Simulation summary

chalcopyrite BeSiN<sub>2</sub>
functional: r²SCAN
bulk modulus: 238 GPa

CaNi4As2 (P42/mnm)
functional: r²SCAN
bulk modulus: 142 GPa

ThB<sub>2</sub>C<sub>2</sub> (P4/mbm, no. 127)
functional: r²SCAN
bulk modulus: 205 GPa

V<sub>5</sub>SiC<sub>2</sub> (I4/mcm, no. 140)
functional: r²SCAN
bulk modulus: 255 GPa

Na<sub>4</sub>CuO<sub>3</sub> (Cc, no. 9)
functional: r2SCAN+U+rVV10
bulk modulus: 54 GPa

YCo<sub>2</sub>B<sub>2</sub> (I4/mmm, no. 139)
functional: r²SCAN
bulk modulus: 155 GPa

YLF (LiYF<sub>4</sub>)
functional: r²SCAN
bulk modulus: 87 GPa
measured: bulk modulus = 81 GPa (Voigt average of ultrasonic elastic constants)

Li<sub>2</sub>B<sub>2</sub>O<sub>4</sub>(OH)<sub>4</sub> (P2<sub>1</sub>/c, no. 14)
functional: r2SCAN+rVV10
bulk modulus: 43 GPa

Cu<sub>2</sub>B<sub>2</sub>SeS<sub>3</sub> (C2, no. 5)
functional: r²SCAN
bulk modulus: 116 GPa

BaGe6N8 (Imm2)
functional: r²SCAN
bulk modulus: 131 GPa

Ho<sub>2</sub>CTe (R-3m, no. 166)
functional: r2SCAN+rVV10
bulk modulus: 98 GPa

CaGeTe<sub>2</sub> (R-3m, no. 166)
functional: r2SCAN+rVV10
bulk modulus: 47 GPa

LiBi<sub>2</sub>Cl<sub>7</sub> (P-1, no. 2)
functional: r2SCAN+rVV10
bulk modulus: 16 GPa

ZnGaAlTe<sub>4</sub> (I-4, no. 82)
functional: r2SCAN+rVV10
bulk modulus: 37 GPa

TmMn<sub>6</sub>InSn<sub>5</sub> (P-6m2, no. 187)
functional: r²SCAN
bulk modulus: 68 GPa

Fe<sub>5</sub>Ir<sub>3</sub> (Cmmm, no. 65)
functional: r²SCAN
bulk modulus: 237 GPa

Cr<sub>9</sub>FeB<sub>6</sub> (I4/m, no. 87)
functional: r²SCAN
bulk modulus: 240 GPa

Ba<sub>3</sub>(AsO<sub>4</sub>)<sub>2</sub> (R-3m, no. 166)
functional: r²SCAN
bulk modulus: 78 GPa

Pd<sub>3</sub>Se (Cmcm, no. 63)
functional: r²SCAN
bulk modulus: 112 GPa

Sr<sub>2</sub>Ni<sub>8</sub>P (Amm2, no. 38)
functional: r²SCAN
bulk modulus: 119 GPa

In<sub>3</sub>AsP<sub>2</sub> (Cc, no. 9)
functional: r2SCAN+rVV10
bulk modulus: 67 GPa

TiVS<sub>3</sub> (P2<sub>1</sub>/m, no. 11)
functional: r²SCAN
bulk modulus: 68 GPa

CaGaAs (Pnma)
functional: r²SCAN
bulk modulus: 51 GPa

Ti<sub>3</sub>V<sub>2</sub>Ge<sub>3</sub> (P6<sub>3</sub>/mcm, no. 193)
functional: r²SCAN
bulk modulus: 145 GPa